Calculated properties

When Fe4Pd6ZnAg in I4/mmm is calculated with DFT-PBEsol, the net spin moment is 1.12 μ_B/atom. We ran MVS on Ti3IrCo2 in P4/mmm and found that its net spin moment is 0.43 μ_B/atom. When Mn2GaSi in P4/mmm (on the lattice of Mn2AlSi) is calculated with AM05, the net spin moment is 0.62 μ_B/atom. When TiMn2Ga in Fm-3m ((001) in-plane biaxial strain of +2.4%) is calculated with DFT (LDA), the net spin moment is 0.72 μ_B/atom. When InCrO2 in R-3m is calculated with vdW-DF-cx, the net spin moment is 0.73 μ_B/atom. We ran DFT-r2SCAN on Sr2Mn2OTe2F2 in I4/mmm (-1.5% [110] uniaxial strain) and found that its net spin moment is 0.00 μ_B/atom. When Cu2MoBr6 in R-3 is calculated with r²SCAN+rVV10, the net spin moment is 0.22 μ_B/atom. We ran optB86b-vdW+U on MnCu2SiS4 in Pmn21 and found that its net spin moment is 0.62 μ_B/atom. We ran DD-RSH-CAM on CdI2-type VI2 in P-3m1 (-1.5% uniaxial strain along [1-100]) and found that its net spin moment is 1.00 μ_B/atom. We ran HSE12s on spinel Ni2GeO4 (external pressure of 16 GPa) and found that its net spin moment is 0.57 μ_B/atom. We ran MS-B86bl on Ba2ZrFeO6 in Fm-3m and found that its net spin moment is 0.20 μ_B/atom. We ran DFT-HSE06 on NbWMoFe in Imm2 and found that its net spin moment is 0.51 μ_B/atom. We ran r²SCAN-L on Heusler TiCo2Ga and found that its net spin moment is 0.25 μ_B/atom. In experiments on TiCo2Ga (Fm-3m), the saturation moment per atom is 0.1875 μB. When Hf2CrN in P63/mmc is calculated with DFT-r2SCAN (remark: not the ground state), the net spin moment is 0.62 μ_B/atom. When AgMn2GaTe4 in I-42m is calculated with DFT (LDA), the net spin moment is 0.00 μ_B/atom. When Y2CrN3 in C2/m is calculated with DFT-r2SCAN, the net spin moment is 0.00 μ_B/atom.